vacancy-ordered double perovskite rubidium hexachlorotitanate(IV), (111) face, thickness t = 17.7 Å | HSEsol | valence band maximum below the vacuum level: 7.70 eV
AlGa2P3 (P3m1, #156), (11-20) face, thickness t = 7.8 Å | DFT (PBEsol) | E_vac − E_CBM: 4.28 eV
WMoS4 (P-6m2), neutral W-on-Mo antisite, 24-atom cell | DFT (PBEsol) | theoretical largest energy gap near the Fermi level: 0.750 eV | theoretical energy gap between occupied and unoccupied states: 0.750 eV [measured: undoped WMoS4 (alloy, P63/mmc): band gap = 1.4 eV (photoluminescence at ambient conditions)]
tantalum(IV) carbide (F-43m, #216) | DFT (PBEsol) | lattice parameter a: 4.793 Å | calculated density: 11.64 g/cm3 | mean distance to the closest neighbouring atom: 2.075 Å | shortest interatomic distance: 2.075 Å [measured: TaC (cubic, Fm-3m): density = 14.5 g/cm³ (293 K)]
PbPd2Y2 (P4/mbm, #127) | DFT (PBEsol) (remark: doubtful) | DOS near E_F (about ±0.2 eV): 0.561 states/eV per atom
rock salt lithium chloride, (001) face, thickness t = 7.7 Å | LAK (remark: doubtful: it includes the strain energy of another functional's geometry) | surface energy per unit area: 0.22 J/m2
Co3Cl5Br (Cm, #8) | rev-vdW-DF2 | maximum local spin moment: 2.478 μ_B
AuPd (R-3m, #166), neutral vacant Pd site, in-plane biaxial strain of -0.5%, (0001) orientation (pseudocubic {111}), 32-atom simulation cell, Pd-rich growth conditions | DFT (PBEsol) | defect formation enthalpy ΔH_f: 1.40 eV
AlMn2As (P21, #4), (100) face, thickness t = 4.7 Å | DFT (PBE) | electron work function: 4.31 eV
TaAlPbBaO6 (F-43m, #216) | r2SCAN meta-GGA | direction-averaged hole mass m_h (harmonic mean): 0.868 m0 | Hill-averaged shear modulus G_H: 103.3 GPa | Hill Young's modulus E_H: 261.2 GPa | highest Γ-point phonon frequency of the simulation cell: 806.0 cm-1 | energy of mixing ΔE_mix (reference states: Ba2AlTaO6 and Pb2AlTaO6, both in space group Fm-3m): 1.632 meV per atom | Poisson's ratio from the Hill-averaged bulk and shear moduli: 0.264
Sn2Ge2SeTe3 (Cm, #8) | PET-OMat-S (machine-learned potential) | bulk modulus B: 28 GPa
BTaO4 (I41/amd), (100) surface, 9.3 Å film | HSE06@PBE | theoretical E_g: 4.91 eV
MoSSe (P-3m1, #164), two-dimensional crystal, thickness of 3 layers | HSE06@PBE (remark: doubtful) | E_vac − E_CBM: 4.27 eV
TiZrHf2O8 (Pmm2, #25), substitutional N on the O site (site 2 of 6), 1 out of 16 | PW91 | theoretical largest energy gap near the Fermi level: 1.819 eV | theoretical energy gap between occupied and unoccupied states: 0.681 eV
WSSe (P-3m1, #164), two-dimensional crystal, thickness of 4 layers | r²SCAN+rVV10 | E_vac − E_CBM: 3.70 eV
ScGe2SbSe5 (P3m1, #156), two-dimensional crystal, 1 monolayer | r2SCAN meta-GGA (remark: doubtful) | valence band maximum below the vacuum level: 4.96 eV